Simulation summary

| compound | symmetry | functional | V/N [Å^3/atom] | observed |
|---|---|---|---|---|
| Fe2MnAl | I4/mmm, no. 139 | DFT-r2SCAN | 12.6 | - |
| Ti3Ge | Cmcm, no. 63 | DFT-r2SCAN | 16.0 | - |
| SrAsP2 | C2/m, no. 12 | DFT-r2SCAN | 23.4 | - |
| Hg3BeTe4 | P-43m, no. 215 | r²SCAN+rVV10 | 31.2 | - |
| Mn2Fe21B6 | Fm-3m, no. 225 | DFT-r2SCAN | 10.5 | - |
| HfZr2Se6 | P-3m1 | rev-vdW-DF2 | 25.1 | - |
| SrIn4 | C2/m, no. 12 | DFT-r2SCAN | 28.5 | - |
| CaPtO3 | Cmcm, no. 63 | DFT-r2SCAN | 11.4 | volume = 11.40 Å³/atom (diffraction) |
| Al4B6O15 | R3 | DFT-HSE06 | 9.8 | - |
| Sc4CO | Imma, no. 74 | DFT-r2SCAN | 16.3 | - |
| Ga(IO3)3 | P63 | DFT-r2SCAN | 14.7 | volume = 14.56 Å³/atom (290 K, diffraction) |
| LiZr3Te6 | P-31m, no. 162 | r²SCAN+rVV10 | 28.8 | - |
| SnSi2O6 | C2/c, no. 15 | DFT-r2SCAN | 12.1 | - |
| Rb17Fe5O16 | Cm, no. 8 | r²SCAN+U | 20.7 | - |
| CdGaAlSe4 | I-4 | DFT-HSE06 | 26.3 | - |
| V2B | I4/mcm, no. 140 | DFT-r2SCAN | 10.4 | - |
| VFe3Al2 | P-3m1, no. 164 | DFT-r2SCAN | 12.1 | - |
| K2CrOF5 | Cmcm | r²SCAN+U | 15.0 | - |
| Zn2Co3O8 | P63mc | DFT-r2SCAN | 9.8 | - |
| V2OF5 | P1 | DFT-r2SCAN | 12.5 | - |
| ThCo2B2 | I4/mmm, no. 139 | DFT-r2SCAN | 12.6 | - |
| RuGa2 | Fddd, no. 70 | DFT-r2SCAN | 14.0 | - |
| BaLaSb | I4/mmm, no. 139 | DFT-r2SCAN | 38.7 | - |
| anti-Th3P4-type Nd4Sb3 | - | r²SCAN+rVV10 | 30.2 | volume = 29.38 Å³/atom (diffraction) |